Computed values

ZnSiN2 [P3m1], -1% uniaxial strain along [0001] / LDA / calculated band gap 0.86 eV
marcasite-type ruthenium diantimonide [Pnnm, orthorhombic], -2% (001) biaxial strain / B3LYP / calculated band gap 0.99 eV [experiment: unstrained RuSb2 (marcasite, Pnnm): band gap = 0.29 eV (single crystal, electrical resistivity)]
SnTiSr2O6 [I4/m, tetragonal] / r2SCANh / calculated band gap 4.44 eV
GaAl3P3As [R3m], +3% uniaxial strain along [0001] / LDA / calculated band gap 1.20 eV
SnSSe, sheet / r2SCAN+D3(BJ) / calculated band gap 1.33 eV
SnRe2WTe8 [Pm, monoclinic], P = 4 GPa / PBEsol / calculated band gap 0.00 eV
Cu7InO4 [C2/m, monoclinic] / PBE+D4 / calculated band gap 0.47 eV
Ti4AlC3 [P63/mmc] / PBE / calculated band gap 0.00 eV
Cu2Mg3O5 [Immm, orthorhombic] / HSE06 / calculated band gap 0.00 eV
BN [P-6m2] / GW (G0W0@LDA) / calculated band gap 5.87 eV [experiment: optical gap = 6.04 eV (deep-UV cryogenic micro-photoluminescence of the exciton)]
NaGe3P3 [Pmc2_1, orthorhombic], -1% (001) biaxial strain / HSE03 / calculated band gap 1.57 eV [experiment: unstrained NaGe3P3 (Pmc21): optical gap = 2.06 eV (at an unstated temperature, by diffuse reflectance)]
Cd2SnSe2Te [Imm2] / PBE / calculated band gap 0.00 eV
lead zirconate titanate 50/50 [Pmm2, orthorhombic], -0.5% (100) biaxial strain / LDA / calculated band gap 2.18 eV
molybdenum(IV) sulfide, sheet, using the MoSe2 cell parameters / PBEsol / calculated band gap 0.95 eV
NiCoHfSi2 [P4_2/mmc, tetragonal] / r2SCAN / calculated band gap 0.00 eV
Pb2SbTaO6 [Amm2, orthorhombic] / vdW-DF / calculated band gap 1.55 eV
fluorite-type nickel disilicide, +2.4% (001) biaxial strain / PBEsol / calculated band gap 0.00 eV
Ga4Te2SeS [P3m1] / HSEsol / calculated band gap 0.72 eV
ZnMg3Ge2O8 [R-3m, rhombohedral], using the Mg3ZnSi2O8 cell parameters / HSE06 / calculated band gap 4.62 eV
Cd4Se3S [Pm-3m, cubic], +1% (001) biaxial strain / rSCAN / calculated band gap 0.00 eV
SiGe [Cm, monoclinic], -2% (010) biaxial strain / vdW-DF-C09 / calculated band gap 0.22 eV [experiment: Si0.5Ge0.5 (alloy, amorphous): optical gap = 1.43 eV (film, hydrogenated a-Si,Ge:H, about 50 at.% Ge, magnetron sputtered, Tauc plot)]
hexagonal diamond elemental silicon / GW (G0W0@PBE) / calculated band gap 0.90 eV [experiment: band gap = 1.2 eV (4-layer polytype, optical transmission)]
TaSbO5 [Pm] / GW (G0W0@PBE) / calculated band gap 3.28 eV
Sn3Si5 [P-43m, cubic] / LDA / calculated band gap 0.55 eV
scandium orthoniobate [Cmmm, orthorhombic], uniaxial strain ∥ [100]: +1.5%, transverse dimensions constant / LAK / calculated band gap 2.52 eV [experiment: unstrained ScNbO4 (monoclinic wolframite-type, P2/c): band gap = 4.8 eV (powder, UV-vis diffuse reflectance)]
In2Sc3N5 [Immm, orthorhombic] / PW91 / calculated band gap 1.16 eV
NbWSe4 [Cmmm] / r2SCAN / calculated band gap 0.00 eV
zinc tin nitride [R3m, rhombohedral], using the ZnGeN2 cell parameters / PBE0 / calculated band gap 0.80 eV
ZrO2 [P42/nmc], -2.25% uniaxial strain along [110], other dimensions held / GW (G0W0@PBE) / calculated band gap 5.58 eV [experiment: unstrained ZrO2 (tetragonal, P42/nmc): band gap = 5.8 eV]
NbW3GeSi7 [Imm2, orthorhombic] / PBE / calculated band gap 0.00 eV
Ti2ZrHf2N5 [Imm2, orthorhombic], +3% biaxial strain in (001), no Poisson relaxation / vdW-DF-cx / calculated band gap 0.00 eV
SnSiO4 [Pc, monoclinic], +1.5% (001) biaxial strain / HSE06@PBE / calculated band gap 5.01 eV